Simulation summary

[HSE06] WYSbO6 in P2/c, no. 13: computed VBM–CBM gap = 4.1 eV
[r2SCAN+U] tungstic oxide in P2/c, no. 13: magnetic moment per atom = 0.0 μB/atom
[r2SCAN+U+rVV10] Cr4O5F2 in P1, no. 1: density = 4.82 g/cm^3, energy above the lowest-energy combination of other phases = 36 meV atom⁻¹
[r2SCAN+rVV10] Nb3In2HS6 in P-3c1, no. 165, face: (0 0 1): weighted surface energy of the Wulff shape = 0.46 J m-2, percentage area of the main crystallographic form in the equilibrium habit = 66 %, flatness of the Wulff polyhedron = 4.39, elongation of the equilibrium crystal shape = 1, Wulff crystal sphericity = 0.66, formation energy E_f of 5 nm NPs = -0.905 eV per atom
[r2SCAN+rVV10] CdCa2O3 in Fddd, no. 70: bulk modulus B = 130 GPa
[r2SCAN with the RPA's correction] BaIrGe3 in I4mm, neutral Ba vacancy: barium vacancy energy E_vac with the random-phase approximation (RPA) correction = 4.41 eV
[r2SCAN] delta-TiU2: magnetic moment per atom = 0.0 μB/atom
[r2SCAN] Na2Si3O7 in P-421m, interstitial Na: single-atom sodium binding energy in the host = -1.61 eV, insertion voltage for a single Na atom = -1.61 V, volume change on inserting one Na atom = 22.8 Å³, total magnetic moment of the cell with one extra Na atom relative to the pristine cell = 0.00 Bohr magnetons
[r2SCAN] Mo4Nd2LiRbO16 in C2/c, no. 15: average volume per atom = 14 A^3/atom [observed: volume 14.05 Å³/atom (diffraction)]
[r2SCAN] OsTl2O5 in P2_1/c, no. 14: average volume per atom = 17 A^3/atom
[HSEsol] ordered MgTe0.5Se0.5 in R3m, no. 160: computed VBM–CBM gap = 2.5 eV
[r2SCAN] Nb3ScO6 in P6_322, no. 182, neutral niobium monovacancy (V_{Nb}), Nb-rich growth conditions: defect formation energy = 3.8 eV